DFT results

formula  symmetry  system  functional  remark  result  experiment
SrCaCu4O4  I-4m2  +6.75% shear strain between [100] and [001]  LDA  doubtful: the cells may differ in a second way, such as a distortion that only some of them made, so their differences needn't come from the stated change  reciprocal of the direction-averaged inverse hole effective mass 0.902 m_0  -
MnFe4Pt3Pd4  Pmmm, orthorhombic  -  GGA-PBEsol  not the ground state; doubtful: it relaxed to a cell whose proportions differ from the given one's by over 8%  lowest zone-center optical phonon frequency (negative if imaginary) 65.21 cm-1  -
Ti5Ir6Al  Immm, orthorhombic  -  r²SCAN  -  enthalpy of formation -1.00 eV per atom  -
NiCo3Ge3Si  R3, rhombohedral  -  r2SCAN+rVV10  -  DOS within ~0.2 eV of EF 0.411 states/eV per atom  -
NiAu3In  I4mm, tetragonal  -  AM05  -  theoretical band gap 0.00 eV  -
PtCd8  I4/mmm, tetragonal  -  r²SCAN  -  ρ_calc 10.08 g/cm³; average nearest-neighbour interatomic distance 2.970 Å; lattice parameter a 9.167 Å; unit cell dimension c 4.292 Å; average of the 12 shortest interatomic distances from the Cd site 3.057 Å  -
SrLaFeSnO6  Pc, monoclinic  -  PET-OMat-S (machine-learned potential)  not the ground state  average volume per atom 13.2 Å3/atom  -
V2SnPt2S10  Cm, monoclinic  -  rVV10  -  average volume per atom 19.8 Å3/atom  -
Sb4Te4Se3S  P1, triclinic  ε_[010] = -2%, uniaxial  GGA-PBEsol  -  average volume per atom 28.5 Å3/atom  -
C3H5N9  P-1  +1% biaxial strain in the (001) plane  r²SCAN  -  reciprocal of the direction-averaged inverse hole effective mass 5.612 m_0  -
Na2VS2F  C2/m, monoclinic  -  r²SCAN  -  magnetization M 0.00 μ_B/atom  -
Ba2Pd4AuSb3  P-4m2  -  GGA-PBEsol  -  DOS within ~0.2 eV of EF 0.485 states/eV per atom  -
ThBi  R-3m, rhombohedral  ε_[0001] = +2%, uniaxial  HSE  -  theoretical band gap 0.00 eV  -
Mo2Pd2GeSi  Pmc21  -  GGA-PBEsol  -  K0 222 GPa  -
Rb2Cu2TiS4  P42/mcm, tetragonal  -0.5% (001) biaxial strain  HSE  -  theoretical band gap 2.63 eV  unstrained Rb2Cu2TiS4 (P42/mcm): band gap = 2.19 eV (optical absorption)
CrGaSe3  P21/m, monoclinic  magnetic ordering: ferromagnetic  CAM-B3LYP  -  theoretical band gap 4.09 eV  -
Ca3Fe2O5Br2  I4/mmm, tetragonal  -  r²SCAN  doubtful: two programs disagree under PBEsol  DOS within ~0.4 eV of EF 0.191 states/eV per atom  -
CdO  Fm-3m, cubic  -  GGA-PBEsol  -  average volume per atom 13.0 Å3/atom  volume = 12.94 Å³/atom (diffraction)
La2InTe  R-3m, rhombohedral  C2/m ordering  GGA-PBEsol  -  unit cell dimension c 21.67 Å; ρ_calc 6.496 g/cm³; average nearest-neighbour interatomic distance 3.211 Å  -
MgCdCo2Ni2In2  P-4m2  at 4 GPa  LDA  -  magnetization M 0.00 μ_B/atom  -
InAlAs2  P3m1  -  rSCAN  -  average volume per atom 25.5 Å3/atom  -
Au2ZnGa3  Pn-3m, cubic  -  optB88-vdW  doubtful: it includes the strain energy of another functional's geometry  enthalpy of formation -0.11 eV per atom  -
Fe2Sn  P-3m1  -  r²SCAN  -  elastic modulus C12 79.04 GPa; elastic modulus C13 70.51 GPa; elastic modulus C33 187.6 GPa; elastic modulus C44 42.05 GPa; largest on-site spin moment 2.758 μ_B; Poisson's ratio νH in the Hill approximation 0.345  -
ZnY2SnN4  I-42m, tetragonal  -  SevenNet-0 (machine-learned potential)  without LO-TO splitting  highest Γ-point phonon frequency 560 cm-1  -